Calculated properties

Ag₃ZrY₂ (space group P-3m1) by r2SCAN -> average volume per atom 23 Å^3/atom
Ge₂Si₃C₂ (space group R3m), pressure: 2 GPa by PBEsol -> average volume per atom 14 Å^3/atom
Sr4Zn (space group Pm-3m) by WC -> average volume per atom 43 Å^3/atom
wurtzite ZnO, ε_[11-20] = +2%, uniaxial by HSE06 -> average volume per atom 12 Å^3/atom [experiment: unstrained ZnO (P63mc): volume 11.90 Å³/atom (293 K, diffraction)]
Bi₂MgSrCs₂ (space group P-4m2) by LDA -> average volume per atom 41 Å^3/atom
Al₂MgSe₄ (space group P-42m) by LDA -> average volume per atom 24 Å^3/atom
AuBa₂O₂F (space group R-3m) by optB86b-vdW -> average volume per atom 22 Å^3/atom
h-MgO (space group P63/mmc) by r2SCAN -> average volume per atom 11 Å^3/atom [experiment: MgO (Fm-3m): volume 9.28 Å³/atom (77 K, diffraction)]